| Compound | Space group | Case | Theory | Atomic volume [Å^3/atom] | experiment |
|---|---|---|---|---|---|
| CoNiCuAl3 | Amm2 | - | r2SCAN+rVV10 | 12.2 | - |
| BaZnGe | P63/mmc | - | DFT-PBEsol | 26.6 | volume = 27.68 Å³/atom (diffraction) |
| Rb3Ag2AuCl6 | C2/m | - | rev-vdW-DF2 | 42.3 | - |
| TiNiGe | Pnma | +1.5% biaxial strain in the (001) plane | rev-vdW-DF2 | 14.3 | - |
| CsK3AuCl3 | Pm-3m | - | DFT-PBEsol | 35.3 | - |
| hcp elemental silver | - | - | DFT-r2SCAN | 17.3 | volume = 17.81 Å³/atom (diffraction) |
| SrMgZn2F8 | Cmmm | - | DFT-PBEsol | 13.1 | - |
| clausthalite (lead(II) selenide) | - | under uniaxial strain of -2.4% in the [111] direction | B3LYP | 30.9 | unstrained PbSe (Fm-3m): volume = 28.71 Å³/atom (diffraction) |
| ε-elemental iron | - | (11-20) biaxial strain, ε = -1.5% | r2SCAN-L | 9.8 | unstrained Fe (Im-3m): volume = 11.64 Å³/atom (10 K, diffraction) |
| Mg2ZnSSe2 | Imm2 | - | r2SCAN+D4 | 23.6 | - |
| Ba2NF | R-3m | +2.4% biaxial strain in the (0001) plane | DFT-PBEsol | 22.8 | - |
| Mn2Al | Fmmm | - | DFT-PBEsol | 11.2 | - |